Formula  Symmetry  Case  Method  Result  experiment
Ga2Al3PBi4  R3m  -  r2SCAN meta-GGA  volumetric mass density 6.108 g cm⁻³; mean nearest-neighbour (NN) spacing 2.630 Å; lattice parameter along the a axis 4.369 Å; c-axis lattice parameter 53.64 Å; ⟨d_NN⟩ (Bi site, 4-fold coordination) 2.716 Å  -
ScGa2AlSb4  C2/m  -  r2SCAN meta-GGA  volumetric mass density 5.944 g cm⁻³; mean nearest-neighbour (NN) spacing 2.859 Å; lattice parameter along the a axis 14.81 Å; unit-cell edge length b 4.076 Å; c-axis lattice parameter 7.365 Å; conventional unit-cell parameter β 118.7 degrees  -
Ta2W2Nb  I4mm  -  r2SCAN meta-GGA  volumetric mass density 16.04 g cm⁻³; mean nearest-neighbour (NN) spacing 2.780 Å; lattice parameter along the a axis 3.238 Å; c-axis lattice parameter 16.25 Å; ⟨d_NN⟩ (Nb site, 8-fold coordination) 2.824 Å  -
RbTaOI2Br2  C2  -  r2SCAN+D3(BJ)  volumetric mass density 5.319 g cm⁻³; mean nearest-neighbour (NN) spacing 2.536 Å; lattice parameter along the a axis 13.93 Å; unit-cell edge length b 3.957 Å; c-axis lattice parameter 8.283 Å; conventional unit-cell parameter β 107.9 degrees  -
Ni8AgAu  P2/m  -  r2SCAN meta-GGA  volumetric mass density 10.61 g cm⁻³; mean nearest-neighbour (NN) spacing 2.462 Å; lattice parameter along the a axis 4.508 Å; unit-cell edge length b 2.597 Å; c-axis lattice parameter 10.47 Å; conventional unit-cell parameter β 98.29 degrees  -
Ta2V3Mn  R-3m  -  r2SCAN meta-GGA  volumetric mass density 10.93 g cm⁻³; mean nearest-neighbour (NN) spacing 2.594 Å; lattice parameter along the a axis 5.017 Å; c-axis lattice parameter 11.91 Å; ⟨d_NN⟩ (Mn site, 6-fold coordination) 2.457 Å  -
TiSi6C7  R3m  -  r2SCAN meta-GGA  volumetric mass density 3.327 g cm⁻³; mean nearest-neighbour (NN) spacing 1.897 Å; lattice parameter along the a axis 3.105 Å; c-axis lattice parameter 53.89 Å; ⟨d_NN⟩ (Ti site, 4-fold coordination) 2.001 Å  -
cubic aluminum arsenide  -  (001) plane strained biaxially by +1.5%  r2SCAN meta-GGA  volumetric mass density 3.645 g cm⁻³; mean nearest-neighbour (NN) spacing 2.471 Å; min. As–1NN distance 2.471 Å; maximum first-shell As–neighbour separation r_max 2.471 Å; relative change in the (001) interplanar spacing -1.453 %  unstrained AlAs (zincblende, F-43m): density = 3.76 g/cm³ (calculated from lattice parameter)
Zr2NbMoC3  R3m  -  r2SCAN meta-GGA  volumetric mass density 7.359 g cm⁻³; mean nearest-neighbour (NN) spacing 2.231 Å; lattice parameter along the a axis 3.184 Å; c-axis lattice parameter 31.39 Å; mean first-shell distance at the Zr site 2.306 Å  -
Zr3As2O3  Cmcm  -  r2SCAN meta-GGA  volumetric mass density 5.277 g cm⁻³; mean nearest-neighbour (NN) spacing 2.207 Å; lattice parameter along the a axis 5.274 Å; unit-cell edge length b 10.59 Å; c-axis lattice parameter 10.63 Å; ⟨d_NN⟩ (As site, 4-fold coordination) 2.676 Å  -
Ti2SiGe3  Cm  -  r2SCAN meta-GGA  volumetric mass density 6.109 g cm⁻³; mean nearest-neighbour (NN) spacing 2.708 Å; lattice parameter along the a axis 9.329 Å; unit-cell edge length b 3.067 Å; c-axis lattice parameter 7.003 Å; conventional unit-cell parameter β 112.0 degrees  -
CsSiTe3  P-1  -  HSE06 hybrid DFT  volumetric mass density 4.327 g cm⁻³; mean nearest-neighbour (NN) spacing 2.776 Å; lattice parameter along the a axis 7.418 Å; unit-cell edge length b 7.985 Å; c-axis lattice parameter 8.401 Å; mean first-shell distance at the Te site 2.595 Å  CsSiTe3 (monoclinic): density = 4.74 g/cm³ (calculated from X-ray cell)
La3P2Se  C2/m  -  r2SCAN meta-GGA  volumetric mass density 5.501 g cm⁻³; mean nearest-neighbour (NN) spacing 2.996 Å; avg. distance from Se to its 6 NNs 3.090 Å  -
half-Heusler LiZnAs  F-43m  +1% uniaxial strain along [110]  r2SCAN meta-GGA  volumetric mass density 4.718 g cm⁻³; mean nearest-neighbour (NN) spacing 2.555 Å; min. Li–1NN distance 2.556 Å; maximum first-shell Li–neighbour separation r_max 2.569 Å; mean lateral strain ε_lat -0.179 %  unstrained LiZnAs (zincblende, F-43m): density = 4.58 g/cm³
ordered In0.75Ga0.25Bi  I-42m  -  r2SCAN meta-GGA  volumetric mass density 7.045 g cm⁻³; mean nearest-neighbour (NN) spacing 2.823 Å; lattice parameter along the a axis 6.656 Å; c-axis lattice parameter 13.30 Å; ⟨d_NN⟩ (Bi site, 4-fold coordination) 2.883 Å  -
ZrO2 (zirconia)  Pca21  -  r2SCAN meta-GGA  volumetric mass density 5.986 g cm⁻³; mean nearest-neighbour (NN) spacing 2.068 Å; lattice parameter along the a axis 5.287 Å; unit-cell edge length b 5.073 Å; c-axis lattice parameter 5.098 Å; avg. distance from Zr to its 7 NNs 2.166 Å  a = 5.26, b = 5.068, c = 5.077 Å (diffraction, on the paper's own axes); ZrO2 (phase not stated): density = 5.68 g/cm³ (powder, 298 K)
Ti2PtRe  P4/mmm  -  DFT (PBEsol)  volumetric mass density 13.31 g cm⁻³; mean nearest-neighbour (NN) spacing 2.686 Å; lattice parameter along the a axis 4.299 Å; c-axis lattice parameter 3.220 Å; ⟨d_NN⟩ (Re site, 12-fold coordination) 2.804 Å  -
ScRhGa  P-6m2  -  r2SCAN meta-GGA  volumetric mass density 7.218 g cm⁻³; mean nearest-neighbour (NN) spacing 2.646 Å; lattice parameter along the a axis 4.331 Å; c-axis lattice parameter 3.081 Å; ⟨d_NN⟩ (Rh site, 3-fold coordination) 2.501 Å  -
LaPdIn2Si  Imm2  -  r2SCAN meta-GGA  volumetric mass density 7.524 g cm⁻³; mean nearest-neighbour (NN) spacing 2.739 Å; lattice parameter along the a axis 4.310 Å; unit-cell edge length b 4.441 Å; c-axis lattice parameter 11.60 Å; mean first-shell distance at the In site 2.744 Å  -
CaO  P63/mmc  -  r2SCAN meta-GGA  volumetric mass density 3.356 g cm⁻³; mean nearest-neighbour (NN) spacing 2.406 Å; lattice parameter along the a axis 3.318 Å; c-axis lattice parameter 5.821 Å; ⟨d_NN⟩ (Ca site, 6-fold coordination) 2.406 Å  CaO (lime, Fm-3m): density = 3.37 g/cm³
Ba2ScZrO6  Fm-3m  -  DFT (PBEsol)  volumetric mass density 5.816 g cm⁻³; mean nearest-neighbour (NN) spacing 2.255 Å; lattice parameter along the a axis 8.334 Å; ⟨d_NN⟩ (Sc site, 6-fold coordination) 2.086 Å  -
LaSbO4  C2/c  -  DFT (PBEsol)  volumetric mass density 6.384 g cm⁻³; mean nearest-neighbour (NN) spacing 1.995 Å; lattice parameter along the a axis 7.550 Å; unit-cell edge length b 11.59 Å; c-axis lattice parameter 5.336 Å; conventional unit-cell parameter β 133.6 degrees  -
TiMoGe4  F222  -  r2SCAN meta-GGA  volumetric mass density 7.753 g cm⁻³; mean nearest-neighbour (NN) spacing 2.586 Å; lattice parameter along the a axis 4.896 Å; unit-cell edge length b 8.716 Å; c-axis lattice parameter 8.720 Å; ⟨d_NN⟩ (Mo site, 10-fold coordination) 2.772 Å  -
AlGa3P3Sb  P3m1  -  r2SCAN meta-GGA  volumetric mass density 4.193 g cm⁻³; mean nearest-neighbour (NN) spacing 2.399 Å; lattice parameter along the a axis 3.966 Å; c-axis lattice parameter 13.11 Å; ⟨d_NN⟩ (Al site, 4-fold coordination) 2.401 Å  -